Simulation summary

Formula; Space group; System; Functional; Remark; Result; experimental value
Os3C4O4I8; P-1; -; r²SCAN+rVV10; -; formation energy -0.41 eV per atom; -
CaRhBi; I4/mmm; no spin; r²SCAN; -; atomic volume 24.1 Å³/atom; -
CaPd5Ge3; Cmcm; -; r²SCAN; -; atomic volume 18.0 Å³/atom; -
GdReO4I2; C222_1; -; r²SCAN; -; "density ρ 5.61 g/cm3; energy relative to competing phases 21 meV per atom; E_coh per atom 5.15 eV per atom"; -
CsHBrCl; Ima2; -; r²SCAN+rVV10; -; magnetic moment per atom 0.00 μB per atom; -
Li3CdZn2Sb3; Imm2; -; HSE06; -; calculated minimum vertical gap between the valence and conduction bands 1.38 eV; -
LaY4N5; R-3m; -; DD-r²SCANH with spin-orbit coupling; -; DD-r²SCANH E_g(min. direct) − E_g(fundamental) 0.22 eV; -
ZrTiB4; P6/mmm; -; the RPA on formation and cohesion (on PBEsol's orbitals); from hcp Zr and hcp Ti; compound formation energy from RPA total energies -1.05 eV per atom; -
HoOBr (holmium oxybromide); P4/ncc; -; r²SCAN+rVV10; -; atomic volume 21.4 Å³/atom; -
SrRh2Ge2; I4/mmm; -; r²SCAN; -; "density ρ 7.64 g/cm3; E_coh per atom 4.94 eV per atom; N(E_F) 0.27 per eV per atom"; -
K2PtSe2; Immm; -; r²SCAN+rVV10; -; magnetic moment per atom 0.00 μB per atom; -
CsGaS2-mC16; C2/c; -; r²SCAN+rVV10; -; atomic volume 30.2 Å³/atom; volume = 30.83 Å³/atom (diffraction)
CrAsTe3; Pmc2_1; -; r²SCAN+rVV10; -; atomic volume 27.6 Å³/atom; -
BaCu4SnSe4; Amm2; -; HSE06; -; formation energy -0.68 eV per atom; -
AgCu(SeO3)2; P2_1/m; -; r²SCAN; -; "maximum atomic magnetic moment μ_max 0.69 μB; saturation magnetization 0.00 T"; -
NaAl(SO4)2 (sodium aluminum sulfate); C2; -; r²SCAN; -; "density ρ 2.07 g/cm3; energy relative to competing phases 81 meV per atom; E_coh per atom 4.71 eV per atom"; NaAl(SO4)2 (phase not stated): density = 2.85 g/cm³
L11 NiCu; R-3m; -; r²SCAN; -; atomic volume 10.9 Å³/atom; -
Mg(BF4)2 (magnesium tetrafluoroborate); P-3m1; -; HSE06; -; calculated bandgap 10.32 eV; -
MnFeCo3; R3m; transition: Curie; PBE force theorem; -; "force-theorem Weiss temperature 1498 K; magnon bandwidth from the magnetic force theorem 919 meV; spin-wave stiffness constant (magnetic force theorem) 402 meV Å²"; -
SrMgHf2O6; Cmcm; -; r²SCAN+U; -; calculated bandgap 4.47 eV; -
CsLuS2; P6_3/mmc; -; r²SCAN; -; magnetic moment per atom 0.00 μB per atom; -
K3Au3Bi2; R-3m; -; r²SCAN+rVV10; -; "calculated hydrostatic band-gap deformation potential (∂E_g/∂ ln V) 4.24 eV; band gap pressure coefficient -173.8 meV per GPa; calculated derivative of the smallest direct bandgap with respect to ln V 4.30 eV"; -
Y3Fe2AlSi2; Cmcm; -; r²SCAN; -; magnetic moment per atom 0.00 μB per atom; -
AgBiF4; I4_1/amd; -; HSE06; -; calculated minimum vertical gap between the valence and conduction bands 4.87 eV; -